Simulation summary

Within r2SCAN+rVV10, RbBaSb (space group P63/mmc) is found to have an average volume per atom of 39.6 Å³/atom.

Within r2SCAN+rVV10, Ag5(PO4)Te (space group P4/nmm) is found to have a formation energy from the elements of -0.98 eV per atom.

NiInF6 (space group P-1) was studied in r2SCAN+U, where its calculated min. direct gap equals 1.27 eV.

ordered Cs0.75K0.25Sn (space group Cmcm) was studied in r2SCAN, where its ρ_calc equals 3.68 g/cm^3 and its E_coh per atom equals 2.34 eV per atom.

Within r2SCAN+rVV10, Ba2SnOS3 (space group Ama2) is found to have a formation energy from the elements of -1.96 eV per atom.

BiCu2O4 (space group I41/a) was studied in PBE, where its maximum local magnetic moment equals 0.13 μ_B, its magnetisation μ0M equals 0.07 T, its absolute spin polarisation at the Fermi level equals 51 % and its lowest energy among non-FM spin configurations, referenced to FM equals 0.0 meV per magnetic atom.

Within r2SCAN, KCoN (space group P42/mmc) is found to have a calculated energy gap of 0.84 eV.

SrPd4Si4 (space group P42/nmc) was studied in r2SCAN, where its ρ_calc equals 6.85 g/cm^3, its E_coh per atom equals 4.71 eV per atom and its electronic density of states at the Fermi level N(EF) equals 0.305 per eV per atom.

Li3Mn4Co5Ge4 (space group P-43m) was studied in PBE, where its maximum local magnetic moment equals 2.99 μ_B, its magnetisation μ0M equals 0.89 T, its absolute spin polarisation at the Fermi level equals 29 % and its lowest energy among non-FM spin configurations, referenced to FM equals 79 meV per magnetic atom.

Zr2Fe3Au (space group P63/mmc) was studied in r2SCAN, where its ρ_calc equals 9.49 g/cm^3, its decomposition energy (negative if stable) equals 98 meV per atom, its E_coh per atom equals 5.02 eV per atom and its electronic density of states at the Fermi level N(EF) equals 0.82 per eV per atom.

Within r2SCAN+rVV10, Na2Sn2Te3 (space group I213) is found to have a ρ_calc of 5.25 g/cm^3, a decomposition energy (negative if stable) of 52 meV per atom and an E_coh per atom of 2.97 eV per atom.

Within r2SCAN, Ca3Mn2O7 (space group Cmc21) is found to have a magnetic moment of 0.00 μ_B/atom.

GdAgGe (space group P-62m) was studied in r2SCAN+rVV10 (remark: the magnetic order is undecided), where its magnetic moment equals 0.79 μ_B/atom.

AgBiOS (space group P4/nmm) was studied in r2SCAN+rVV10, where its calculated energy gap equals 0.89 eV. When it is measured, the band gap is 1.5 eV (tetragonal ZrSiCuAs type, powder, diffuse reflectance UV-Vis).

Within r2SCAN, Ag2ReF6 (space group P-31m) is found to have a formation energy from the elements of -1.84 eV per atom.

Ba5PdPbSi (space group Fmmm) was studied in r2SCAN, where its average volume per atom equals 39.3 Å³/atom.

Zn2NI (space group Pnma) was studied in r2SCAN, where its formation energy from the elements equals -0.34 eV per atom.

Within PBE, CrMnB (space group Fddd) is found to have a magnetic moment of 0.00 μ_B/atom.

RbCdP (space group P63/mmc) was studied in HSEsol, where its formation energy from the elements equals -0.38 eV per atom.

NbSiCl8 (space group P-1) was studied in HSE06, where its calculated energy gap equals 2.20 eV.

Within r2SCAN+U fit to orders, mean field, CsFeO2 (space group Fd-3m) (transition: Néel) is found to have a MFA antiferromagnetic transition temperature T_N by energy-mapping analysis of 1533 K.

FeCoB (space group Fmmm) was studied in phonons alone in PBEsol, with the spins held in order, at 300 K, where its ρph(300 K) equals 16.13 micro-ohm cm and its phonon-limited electron mean free path at room temperature equals 8.0 nm.

Within r2SCAN+rVV10, Pb2ThO4 (space group I4/mmm) is found to have an average volume per atom of 17.6 Å³/atom.

Within r2SCAN+U, CuMoF8 (space group P4212) is found to have a ρ_calc of 2.90 g/cm^3.

SbICl2 (space group Pnma) was studied in r2SCAN+D4, where its formation energy from the elements equals -0.82 eV per atom.

Li2Ni4In2C (space group P4/mmm) was studied in r2SCAN, where its magnetic moment equals 0.00 μ_B/atom.

Within r2SCAN, ReMnGe3 (space group P-4c2) is found to have an average volume per atom of 15.4 Å³/atom.

K2AgCuO4 (space group Amm2) was studied in r2SCAN, where its magnetic moment equals 0.00 μ_B/atom.

Within r2SCAN, K2NiPdF6 (space group Fm-3m) is found to have a formation energy from the elements of -2.38 eV per atom.

Within r2SCAN+rVV10, Cs2AuCl4 (space group Cmmm) is found to have a formation energy from the elements of -1.57 eV per atom.

Within r2SCAN+U, Li2AlVO4 (space group Imma) is found to have a magnetic moment of 0.00 μ_B/atom.

Cu2CoAlS4 (space group P-4m2) was studied in HSE06, where its Eg (HSE06) equals 0.00 eV.